DFT results

Y$_{2}$Cl$_{3}$ in C2/m, start: r²SCAN | G0W0@r2SCAN | lowest direct E$_{g}$^QP (G0W0 from r2SCAN): 1.65 eV | direct QP gap minus fundamental QP gap (G_0W_0 from r2SCAN): 0.15 eV [observed: optical gap 1.14 eV (at room temperature, from optical reflectance, on a pressed powder)]
AgZn$_{3}$GaS$_{5}$ in P1 | G0W0@r2SCAN | lowest direct E$_{g}$^QP (G0W0 from r2SCAN): 3.10 eV | direct QP gap minus fundamental QP gap (G_0W_0 from r2SCAN): 0.00 eV
Ru$_{2}$Ge$_{3}$ in P$\bar{4}$c2 | G0W0@r2SCAN | lowest direct E$_{g}$^QP (G0W0 from r2SCAN): 0.79 eV | direct QP gap minus fundamental QP gap (G_0W_0 from r2SCAN): 0.00 eV [observed: band gap 0.34 eV (high-temperature, thermal gap)]
In2SnTe in I-42d | G0W0@r2SCAN | lowest direct E$_{g}$^QP (G0W0 from r2SCAN): 0.23 eV | direct QP gap minus fundamental QP gap (G_0W_0 from r2SCAN): 0.00 eV
Ho$_{3}$Ga$_{5}$O$_{12}$ garnet | G0W0@r2SCAN (remark: 4f levels left out) | lowest direct E$_{g}$^QP (G0W0 from r2SCAN): 6.04 eV | direct QP gap minus fundamental QP gap (G_0W_0 from r2SCAN): 0.00 eV
Ag$_{2}$In$_{2}$SeS$_{3}$ in C2 | G0W0@r2SCAN | lowest direct E$_{g}$^QP (G0W0 from r2SCAN): 1.34 eV | direct QP gap minus fundamental QP gap (G_0W_0 from r2SCAN): 0.00 eV
RbSr$_{2}$Nb$_{3}$O$_{10}$ in P4/mmm | G0W0@r2SCAN | lowest direct E$_{g}$^QP (G0W0 from r2SCAN): 3.89 eV | direct QP gap minus fundamental QP gap (G_0W_0 from r2SCAN): 0.50 eV
MgHfO$_{3}$ in R3c, start: r²SCAN | G0W0@r2SCAN | lowest direct E$_{g}$^QP (G0W0 from r2SCAN): 7.77 eV | direct QP gap minus fundamental QP gap (G_0W_0 from r2SCAN): 0.02 eV
NaInTe$_{2}$ in I4/mcm | G0W0@r2SCAN | lowest direct E$_{g}$^QP (G0W0 from r2SCAN): 1.96 eV | direct QP gap minus fundamental QP gap (G_0W_0 from r2SCAN): 0.19 eV
rutile SnO$_{2}$ in P4$_{2}$/mnm | G0W0@r2SCAN | lowest direct E$_{g}$^QP (G0W0 from r2SCAN): 3.42 eV | direct QP gap minus fundamental QP gap (G_0W_0 from r2SCAN): 0.00 eV [observed: band gap 3.47 eV (298 K)]
Hg$_{2}$Cd$_{2}$ZnSe$_{5}$ in C2 | G0W0@r2SCAN | lowest direct E$_{g}$^QP (G0W0 from r2SCAN): 0.95 eV | direct QP gap minus fundamental QP gap (G_0W_0 from r2SCAN): 0.00 eV
chalcopyrite CdSiAs$_{2}$, start: r²SCAN | G0W0@r2SCAN | lowest direct E$_{g}$^QP (G0W0 from r2SCAN): 1.57 eV | direct QP gap minus fundamental QP gap (G_0W_0 from r2SCAN): 0.00 eV [observed: band gap 1.6 eV (chalcopyrite, 298 K)]
Ag$_{4}$TeSe$_{2}$ in P1 | G0W0@r2SCAN | lowest direct E$_{g}$^QP (G0W0 from r2SCAN): 1.02 eV | direct QP gap minus fundamental QP gap (G_0W_0 from r2SCAN): 0.14 eV
cubic ZrOS | G0W0@r2SCAN | lowest direct E$_{g}$^QP (G0W0 from r2SCAN): 4.49 eV | direct QP gap minus fundamental QP gap (G_0W_0 from r2SCAN): 0.68 eV
ZnGaPS in R3m, start: r²SCAN | G0W0@r2SCAN | lowest direct E$_{g}$^QP (G0W0 from r2SCAN): 3.04 eV | direct QP gap minus fundamental QP gap (G_0W_0 from r2SCAN): 0.02 eV
Rb$_{2}$S$_{3}$ in Cmc2$_{1}$ | G0W0@r2SCAN | lowest direct E$_{g}$^QP (G0W0 from r2SCAN): 3.43 eV | direct QP gap minus fundamental QP gap (G_0W_0 from r2SCAN): 0.05 eV
Bi$_{2}$S$_{6}$O$_{21}$ in P$\bar{1}$ | G0W0@r2SCAN | lowest direct E$_{g}$^QP (G0W0 from r2SCAN): 7.39 eV | direct QP gap minus fundamental QP gap (G_0W_0 from r2SCAN): 0.02 eV
Cs$_{2}$Ca$_{3}$Br$_{8}$ in C2/m | G0W0@r2SCAN | lowest direct E$_{g}$^QP (G0W0 from r2SCAN): 7.46 eV | direct QP gap minus fundamental QP gap (G_0W_0 from r2SCAN): 0.06 eV
Os2Si3 in P-4c2 | G0W0@r2SCAN | lowest direct E$_{g}$^QP (G0W0 from r2SCAN): 1.15 eV | direct QP gap minus fundamental QP gap (G_0W_0 from r2SCAN): 0.08 eV [observed: Os2Si3 (orthorhombic, Pbcn): band gap 2.3 eV]
β-ZrNCl, start: r²SCAN | G0W0@r2SCAN | lowest direct E$_{g}$^QP (G0W0 from r2SCAN): 3.41 eV | direct QP gap minus fundamental QP gap (G_0W_0 from r2SCAN): 0.35 eV [observed: smallest direct gap 3.4 eV (at an unstated temperature, by optical absorption)]
BiInTe in Pnma, start: r²SCAN | G0W0@r2SCAN | lowest direct E$_{g}$^QP (G0W0 from r2SCAN): 1.05 eV | direct QP gap minus fundamental QP gap (G_0W_0 from r2SCAN): 0.00 eV
ZrNI in R-3m, start: r²SCAN | G0W0@r2SCAN | lowest direct E$_{g}$^QP (G0W0 from r2SCAN): 2.85 eV | direct QP gap minus fundamental QP gap (G_0W_0 from r2SCAN): 0.84 eV
Sr4Ti3Nb2O15 in R-3m | G0W0@r2SCAN | lowest direct E$_{g}$^QP (G0W0 from r2SCAN): 3.47 eV | direct QP gap minus fundamental QP gap (G_0W_0 from r2SCAN): 0.08 eV
Rb3AuSn4 in Pmmn, start: r²SCAN | G0W0@r2SCAN | lowest direct E$_{g}$^QP (G0W0 from r2SCAN): 1.50 eV | direct QP gap minus fundamental QP gap (G_0W_0 from r2SCAN): 0.29 eV
Bi$_{2}$(SO$_{3}$)$_{2}$(SO$_{4}$) in C2/c | G0W0@r2SCAN | lowest direct E$_{g}$^QP (G0W0 from r2SCAN): 6.06 eV | direct QP gap minus fundamental QP gap (G_0W_0 from r2SCAN): 0.10 eV
TlGeS2 in Pnma | G0W0@r2SCAN | lowest direct E$_{g}$^QP (G0W0 from r2SCAN): 2.65 eV | direct QP gap minus fundamental QP gap (G_0W_0 from r2SCAN): 0.08 eV
Al5O6(BO3) in Cmc21, start: r²SCAN | G0W0@r2SCAN | lowest direct E$_{g}$^QP (G0W0 from r2SCAN): 8.36 eV | direct QP gap minus fundamental QP gap (G_0W_0 from r2SCAN): 0.01 eV
Cs$_{2}$Ca$_{3}$I$_{8}$ in C2/m | G0W0@r2SCAN | lowest direct E$_{g}$^QP (G0W0 from r2SCAN): 6.60 eV | direct QP gap minus fundamental QP gap (G_0W_0 from r2SCAN): 0.00 eV
Al2SiO5 in Pnnm | G0W0@r2SCAN | lowest direct E$_{g}$^QP (G0W0 from r2SCAN): 8.44 eV | direct QP gap minus fundamental QP gap (G_0W_0 from r2SCAN): 0.00 eV [observed: band gap 9.2 eV (andalusite, 300 K, normal-incidence specular reflectance)]
Cs$_{2}$CdSnTe$_{4}$ in I$\bar{4}$2m | G0W0@r2SCAN | lowest direct E$_{g}$^QP (G0W0 from r2SCAN): 2.57 eV | direct QP gap minus fundamental QP gap (G_0W_0 from r2SCAN): 0.47 eV
Sc$_{3}$Al$_{5}$O$_{12}$ in Ia$\bar{3}$d | G0W0@r2SCAN | lowest direct E$_{g}$^QP (G0W0 from r2SCAN): 7.05 eV | direct QP gap minus fundamental QP gap (G_0W_0 from r2SCAN): 0.04 eV
CsK2Sb in Fm-3m, start: r²SCAN | G0W0@r2SCAN | lowest direct E$_{g}$^QP (G0W0 from r2SCAN): 2.23 eV | direct QP gap minus fundamental QP gap (G_0W_0 from r2SCAN): 0.00 eV [observed: band gap 1.0 eV (cubic, AlCu2Mn type, p-type)]